ordered HfS1.6Se0.4 (C2/m), 2D form, 1 layer by DFT (LDA) → calculated band gap 0.93 eV [observed: bulk HfS1.6Se0.4 (alloy, P-3m1): band gap = 1.73 eV (300 K, optical absorption edge)]
MgIr2 (P63/mmc), neutral Ir vacancy defect (v_Ir) (12-fold site), 36-atom cell, Ir-rich by r2SCAN+D3(BJ)-ATM → formation energy 1.27 eV
Cd4Hg3Se3Te4 (Cm), neutral Te vacancy (site 1 of 4), 42-atom cell by DFT-r2SCAN → calculated widest gap near the Fermi level 0.304 eV, calculated gap between filled and empty levels 0.304 eV
Y3GaS6 (Cmc21) by r2SCAN+rVV10 → calculated widest gap near the Fermi level 2.474 eV, calculated gap between filled and empty levels 2.474 eV [observed: band gap = 2.88 eV (powder, optical absorption edge)]
ZrPd2Sn (Fm-3m) by HISS → calculated band gap 0.00 eV
BaYSe2F (P4/mmm), La-for-Y substitution (La_Y), 1 in 8 by DFT-r2SCAN → calculated widest gap near the Fermi level 2.014 eV, calculated gap between filled and empty levels 2.014 eV
SrCuFeCoF8 (Cmm2) by PET-OMat-S (machine-learned potential) → shear modulus (Hill average) 22.60 GPa, Young's modulus (Hill average) 60.97 GPa, highest zone-centre vibration of the computed cell 427.7 cm⁻¹, energy of mixing from SrCuCo2F8 and SrCuFe2F8 in the Cmmm structure 0.930 meV/atom, Poisson's ratio (Hill average) 0.349, longitudinal speed of sound in a polycrystal 4.885 km/s
LaOH (F-43m), (110) surface, 9.9 Å film by DFT (LDA) → calculated band gap 2.92 eV
Sc5Bi4Se (I4/mmm), (110) surface, 11.7 Å film by vdW-DF2 (remark: doubtful: it includes the strain energy of another functional's geometry) → surface energy 0.32 J/m²
Hf3NbPt4Ge4 (Pm) by DFT-r2SCAN → formation energy -0.88 eV per atom
GaAl4N5 (Cm), neutral Ga vacancy, 50-atom cell, from the pure elements by MACE-MPA-0 (machine-learned potential) → formation energy 6.23 eV
HfNbCSn (P63mc), (10-10) surface, 8.4 Å film by mBEEF → density of states within about 0.2 eV of the Fermi level 0.693 states/eV per atom